* GeSe4Sr2 (Ama2, #40): HSE06 calculated E_g 2.7 eV [measured: band gap = 2.0 eV (optical)]
* As3LiO12Zr2 (R-3c, #167): r2SCAN+rVV10 magnetic moment 0.0 μ_B/atom
* cuprite Cu2O: r²SCAN calculated density 6.20 g cm⁻³, ΔE vs. competing phases 26 meV/atom, E_coh 4.02 eV per atom [measured: density = 6 g/cm³ (293 to 298 K), cohesive energy = 1094.4 kJ/mol, or 3.7809 eV per atom (standard enthalpy of atomisation at 298 K)]
* Nb3Pd (113) (Cmmm, #65): r²SCAN specific surface energy 2.3 J/m²
* Ca3Pt4Al7 (Immm): r²SCAN ΔH_f -0.9 eV per atom
* Pt3GeBi5 (P31m): optB86b-vdW sliding barrier ΔE_slide 10.36 meV Å⁻², sliding energy barrier (higher value if there are two interlayer gaps) 10.36 meV Å⁻²
* γ-Ca2SiO4 (Pnma): HSE06 ΔH_f -3.2 eV per atom [measured: formation enthalpy = -539 kcal/mol (γ, single crystal, 298 K)]
* LaMoO4 (P2_1/c, #14): HSE06 calculated E_g^dir 1.54 eV
* Al3TaZr4 (I4/mcm, #140): r²SCAN maximum local magnetic moment 0.36 μB, spontaneous magnetization 0.00 T, magnitude of the spin polarization at the Fermi level 0.00 %, min(E_non-FM) − E_FM -11 meV per magnetic atom
* HfSbSc (I4/mmm, #139): r2SCAN+rVV10 magnetic moment 0.0 μ_B/atom
* AlCaPd (Pbcm, #57): r²SCAN lowest E_f (antisite pair) 1.17 eV
* Co2Ni13 (P-1), (11-3) surface: r²SCAN specific surface energy 2.2 J/m²
* CMgN2 (110) (I-42d, #122): r2SCAN+rVV10 ionisation energy 5.9 eV
* MgO4SnZn (Imma, #74), neutral V_{O} defect: r²SCAN change in net spin moment caused by a single vacancy 0.00 μB
* B6Ga3Ni20 (111) (Fm-3m, #225): RPBE DFT (RPBE) adsorption energy for H* -0.57 eV
* L12 Al3Nb: r²SCAN magnetic moment 0.0 μ_B/atom
* As4Ni3Th3 (I-43d, #220): r²SCAN calculated density 10.03 g cm⁻³, ΔE vs. competing phases -50 meV/atom, E_coh 5.50 eV per atom
* Ba2N8Si5 (101) (Pmn2_1, #31): r²SCAN (remark: may be polar) specific surface energy 2.0 J/m²
* K2Cu2Te5 (Cmcm), (110) surface: r²SCAN specific surface energy 0.3 J/m²
* BeNbRu2 (110) (Fm-3m, #225): r²SCAN workfunction 4.5 eV
* Ca2Cl5Na (Cmcm, #63): r2SCAN+rVV10 ΔH_f -2.6 eV per atom
* ordered MgSe0.5S0.5 (P-4m2, #115): an optimally tuned hybrid (PBE-based, with a spin-orbit correction) excess of the minimum direct energy gap over E_g as predicted by the optimally tuned hybrid 0.00 eV
* YScO2 (R-3m): GGA-PBEsol average volume per atom 16 A^3/atom
* tetragonal BFe2 (101) (I4/mcm, #140): r²SCAN fluorine adsorption energy calculated with the r²SCAN functional -0.865 eV
* ordered Ge0.125Si0.875 (P-43m, #215): HSE06 calculated E_g 1.0 eV
* S3Sb4 (R-3m, #166): r2SCAN+rVV10 magnetic moment 0.0 μ_B/atom
* CCeNTh (R3m, #160): r²SCAN calculated E_g 0.0 eV
* AgBa2Ga7 (P-4m2, #115): r²SCAN magnetic moment 0.0 μ_B/atom
* orthorhombic FeLuO3 (121) (Pnma, #62): PET-MAD E_ads(H2, molecular) (MLIP energies and geometries) -0.35 eV
* PrRh2Si2 (I4/mmm, #139): r²SCAN ΔH_f -1.1 eV per atom
* BNi5Si (P4/nbm, #125): r²SCAN calculated density 8.00 g cm⁻³, ΔE vs. competing phases 27 meV/atom, E_coh 5.22 eV per atom, total DOS at the Fermi energy 0.59 per eV per atom
* Nb3Rh (Pm-3n): r²SCAN calculated density 9.29 g cm⁻³, E_coh 6.50 eV per atom, total DOS at the Fermi energy 0.556 per eV per atom